Calculated properties

## MgZnS2 (space group P-4m2)
DFT-PBEsol results
density: 3.064 g/cm³
mean distance to the nearest neighbour: 2.361 Å
lattice constant a: 3.882 Å
lattice constant c: 5.532 Å
mean distance from the Zn site to its 4 nearest neighbours: 2.339 Å

## pyrochlore Y₂Mn₂O₇, biaxial ε∥ = +1%, (110) plane
DFT-PBEsol results
density: 5.478 g/cm³
mean distance to the nearest neighbour: 1.971 Å
shortest distance from Mn to its first shell of neighbours: 1.898 Å
longest distance from Mn to its first shell of neighbours: 1.922 Å
strain normal to the (110) plane: -0.710 %

## GaAlAsSb (space group R3m)
DFT-PBE results
volume: 26.7 Å³ per atom

## ordered W₀.₅Mo₀.₅Si₂ (space group Cmme), biaxial ε∥ = -2%, (010) plane
DFT-PBEsol results
longest distance from W to its first shell of neighbours: 2.636 Å
strain normal to the (010) plane: 0.829 %

## HgTe (space group F-43m), +4.5% shear strain between [110] and [001]
DFT-PBE results
energy relative to the unstrained cell: 4.195 meV/atom
shear stress: 0.810 GPa

## Co₃SeSn₂S (space group R3m)
DFT-PBEsol results
calculated band gap: 0.00 eV

## lead tin selenide Pb₄SnSe₅ (space group R-3m)
MACE-MPA-0 (machine-learned potential) results
energy of formation: -0.55 eV per atom

## KMgSb (space group P4/nmm)
DFT-PBE results
lattice constant a: 4.840 Å
lattice constant c: 8.346 Å
density: 3.145 g/cm³
mean distance to the nearest neighbour: 3.177 Å
measured: a = 4.812, c = 8.202 Å

## cadmium mercury zinc selenide Cd₂HgZnSe₄ (space group Cm), biaxial ε∥ = -1%, (001) plane
PET-OMat-S (machine-learned potential) results
volume: 28.2 Å³ per atom

## B₂AlP₂As (space group P3m1), +1.2% [0001] uniaxial strain
PET-MAD-S 1.6 (machine-learned potential) results
lowest optical phonon at the zone centre (negative if imaginary): 111.8 cm⁻¹

## antifluorite Li₂Te, +1.5% [001] uniaxial strain
rSCAN results
remark: without LO-TO splitting
top optical phonon: 299 cm⁻¹

## Fe₂PtNi intermetallic (space group Pmmm)
r2SCAN+rVV10 results
density of states within about 0.2 eV of the Fermi level: 0.580 states/eV per atom
mean Fermi velocity: 4.796 10⁵ m/s
spin polarisation near the Fermi level: -50.12 %
largest spin moment on one atom: 3.023 μB

## Y₂STe₂ (space group P-6m2)
DFT-PBE results
remark: without LO-TO splitting
top optical phonon: 320 cm⁻¹

## CuScF4 (space group Cmmm), at 1 GPa
CHGNet 0.3.0 (machine-learned potential) results
volume: 13.7 Å³ per atom

## C15 Au₂Pb
DFT-PBEsol results
remark: without LO-TO splitting
top optical phonon: 185 cm⁻¹

## LiCdCoF6 (space group P-31c), no spin
LDA+U results
calculated band gap: 2.78 eV